Ca3BN3 (P4/mmm): calculated and measured properties

### Volume
| source | value | notes |
|---|---|---|
| measured | 14.78 Å³/atom | diffraction |
| rev-vdW-DF2 | 14.69 Å³/atom | calculated |
| PET-MAD-S 1.6 (machine-learned potential) | 14.59 Å³/atom | calculated |
| DFT-PBE | 14.88 Å³/atom | calculated |
| DFT-PBEsol | 14.27 Å³/atom | calculated |
| DFT-HSE06 | 14.66 Å³/atom | calculated |
| PET-OMat-S (machine-learned potential) | 14.83 Å³/atom | calculated |
| the RPA on the volume (on PBEsol's orbitals) | 14.75 Å³/atom | calculated |
| AFQMC on the volume (with the RPA's size correction) | 14.75 Å³/atom | calculated |
| r²SCAN0 | 14.53 Å³/atom | calculated |
| WC | 14.31 Å³/atom | calculated |
| DFT (LDA) | 13.9 Å³/atom | calculated |
| MACE-MPA-0 (machine-learned potential) | 14.86 Å³/atom | calculated |
| DFT-r2SCAN | 14.58 Å³/atom | calculated |
| r²SCAN+SOC | 14.58 Å³/atom | calculated |

### Lattice constant c
| source | value | notes |
|---|---|---|
| measured | 8.214 Å | diffraction |
| DFT-PBEsol | 8.061 Å | calculated |
| DFT-PBE | 8.169 Å | calculated |
| DFT-r2SCAN | 8.107 Å | calculated |

### Lattice constant a
| source | value | notes |
|---|---|---|
| measured | 3.549 Å | diffraction |
| DFT-PBEsol | 3.521 Å | calculated |
| DFT-PBE | 3.571 Å | calculated |
| DFT-r2SCAN | 3.547 Å | calculated |